Calculated properties

Calculations on Sr(OH)2·2H2O in No. 42 with r2SCAN+rVV10 yield a formation energy of -1.42 eV per atom.
With HSE06, we obtain for SmSF in P4/nmm (remark: 4f levels left out) a calculated least direct gap of 2.06 eV. In the lab, it shows a band gap of 2.53 eV (optical absorption edge).